Calculated properties

crystal  symmetry  system  experiment  method  result
NiZn2Al6  P-62m  -  -  MACE-MPA-0 (machine-learned potential)  G_VRH 25.43 GPa; VRH Young's modulus 68.74 GPa; elastic stiffness c11 131.6 GPa; elastic stiffness c12 58.96 GPa; elastic stiffness c13 68.67 GPa; elastic stiffness c33 74.31 GPa
ordered In0.75Ga0.25N  P-43m, cubic  -  -  PBEsol  highest Γ-point phonon frequency of the simulation cell 596.0 cm^-1; mixing energy relative to GaN and InN in the F-43m structure 30.02 meV/atom
NaInP2Se3S3  P1, triclinic  same cell size and shape as NaAlP2Se3S3  -  LDA  calculated direct gap E_g,dir 1.780 eV
LuZr3  P-6m2  -  -  r2SCAN  ρ(300 K) 80.1 μΩ·cm
RbCs2TeF  P4/mmm, tetragonal  -  -  HSE06  calculated bandgap 2.69 eV
Na2S  P42/mnm  -  Na2S (Fm-3m): volume 23.39 Å³/atom (diffraction)  r2SCAN  volume 27.1 A^3/atom
Sn2Si3C3  Pm, monoclinic  +0.5% equibiaxial strain in (100)  -  optB88-vdW  calculated bandgap 0.00 eV
RbKNaRhH6  P3m1, trigonal  -  -  HISS+SOC  calculated direct gap E_g,dir 4.985 eV
HfZnIn2  P4/mmm  -  -  HSE06  elastic stiffness c33 167.5 GPa; elastic stiffness c44 51.41 GPa; Poisson's ratio (Hill) 0.262; polycrystalline longitudinal sound velocity 4.057 km s⁻¹; polycrystalline shear wave velocity 2.305 km s⁻¹; Θ_D (elastic) 281.5 K
IrAgCu2  P4/mmm  -  -  PBEsol  ΔH_f 0.17 eV per atom
WVS2Se2  P-6m2, hexagonal  -  -  LDA  magnetization M 0.00 μ_B/atom
Sn2Ge7CSi2  P1, triclinic  -  -  PBEsol  ΔH_f 0.20 eV per atom
ordered Hf1.5Zr0.5CN  P-6m2, hexagonal  -  -  PBEsol  electronic DOS in a window of about ±0.2 eV centered on the Fermi energy 0.234 states/eV per atom
Nb3Pb  Cmcm, orthorhombic  -  -  HSE06  softest optical mode frequency at q = 0 (negative if unstable) -137.5 cm^-1
ordered SrZr0.5Ti0.5O3  C2/m, monoclinic  -  -  rigid-ion Morse (force field)  volume 13.1 A^3/atom
CaZnSi  Imma, orthorhombic  -  -  HSE06  electronic DOS in a window of about ±0.2 eV centered on the Fermi energy 0.256 states/eV per atom